crystal  symmetry  case  functional  remark  result  lab value
In$_{3}$GaP$_{4}$  No. 65  -  DFT (PBEsol)  -  mean density of states in a window of roughly ±0.2 eV centred on E$_{F}$ 0.535 states/eV per atom  -
NbHfO₄  R3̄m, #166  +3.6% [0001] uniaxial strain  r2SCAN meta-GGA  -  mean density of states in a window of roughly ±0.2 eV centred on E$_{F}$ 0.846 states/eV per atom; strain energy E$_{s}$ 6.205 meV atom⁻¹; σ$_{uniaxial}$ (tensile > 0) 6.256 GPa  -
VWC2  Pmm2  -  WC  -  mean density of states in a window of roughly ±0.2 eV centred on E$_{F}$ 0.752 states/eV per atom; mean Fermi velocity ⟨v$_{F}$⟩ 2.949 10⁵ m/s  -
Zr$_{4}$CrN$_{5}$  No. 87  -  r2SCAN meta-GGA  -  mean density of states in a window of roughly ±0.2 eV centred on E$_{F}$ 0.324 states/eV per atom; near-E$_{F}$ spin polarization 17.55 %; largest on-site spin moment 3.051 μ_B  -
TiNiZn$_{2}$  No. 225  -  DFT (PBE)  -  mean density of states in a window of roughly ±0.2 eV centred on E$_{F}$ 0.542 states/eV per atom; mean Fermi velocity ⟨v$_{F}$⟩ 2.795 10⁵ m/s  -
Ni2MnGa  Fm-3m  -  DFT (PBE)  -  mean density of states in a window of roughly ±0.2 eV centred on E$_{F}$ 0.689 states/eV per atom; mean Fermi velocity ⟨v$_{F}$⟩ 4.286 10⁵ m/s; near-E$_{F}$ spin polarization -32.92 %; largest on-site spin moment 3.400 μ_B  ordered moment = 3.86 μB (L2_1, for Mn)
MgAg$_{2}$In  No. 225  under uniaxial strain of -3% in the [111] direction  PBE+D3  doubtful: the k-mesh, or the interpolation on it, may be too coarse  mean density of states in a window of roughly ±0.2 eV centred on E$_{F}$ 0.205 states/eV per atom; mean Fermi velocity ⟨v$_{F}$⟩ 14.14 10⁵ m/s  -
Pt$_{3}$PdGe$_{2}$Si$_{2}$  No. 6  4 GPa  DFT (PBEsol)  -  mean density of states in a window of roughly ±0.2 eV centred on E$_{F}$ 0.256 states/eV per atom  -
TiP-type ZrAs  -  initial structure: P63/mmc  DFT (PBEsol)  -  mean density of states in a window of roughly ±0.2 eV centred on E$_{F}$ 0.300 states/eV per atom  -
HfVN2  P-6m2  +2.4% biaxial strain in the (0001) plane  PW91  -  mean density of states in a window of roughly ±0.2 eV centred on E$_{F}$ 0.580 states/eV per atom; mean Fermi velocity ⟨v$_{F}$⟩ 3.016 10⁵ m/s  -
NbIrAl$_{2}$  No. 119  -  revPBE  -  mean density of states in a window of roughly ±0.2 eV centred on E$_{F}$ 0.652 states/eV per atom; mean Fermi velocity ⟨v$_{F}$⟩ 3.197 10⁵ m/s  -
MnZnAsF  No. 156  6 GPa  DFT (PBE)  -  mean density of states in a window of roughly ±0.2 eV centred on E$_{F}$ 0.302 states/eV per atom; mean Fermi velocity ⟨v$_{F}$⟩ 3.860 10⁵ m/s; near-E$_{F}$ spin polarization -24.69 %; largest on-site spin moment 3.941 μ_B  -
B2 NiAl  Pm-3m  -  RPBE  -  mean density of states in a window of roughly ±0.2 eV centred on E$_{F}$ 0.442 states/eV per atom; mean Fermi velocity ⟨v$_{F}$⟩ 7.025 10⁵ m/s; G$_{Hill}$ 66.82 GPa; Hill-averaged Young's modulus 173.9 GPa; elastic modulus C$_{11}$ 185.8 GPa; elastic modulus C$_{12}$ 126.0 GPa  shear modulus = 71.5 GPa (polycrystal, 295 K), Young's modulus = 206 GPa (B2), C11 = 204.6 GPa (single crystal), C12 = 137 GPa
TaBiI  No. 156  -  DFT (PBE)  -  mean density of states in a window of roughly ±0.2 eV centred on E$_{F}$ 0.723 states/eV per atom; mean Fermi velocity ⟨v$_{F}$⟩ 3.996 10⁵ m/s  -
Tl$_{2}$CO  No. 156  -  r2SCAN meta-GGA  -  mean density of states in a window of roughly ±0.2 eV centred on E$_{F}$ 0.209 states/eV per atom; mean Fermi velocity ⟨v$_{F}$⟩ 4.316 10⁵ m/s  -
CoCuGe$_{2}$  No. 31  (100) in-plane biaxial strain of +0.5%  PW91  -  mean density of states in a window of roughly ±0.2 eV centred on E$_{F}$ 0.394 states/eV per atom  -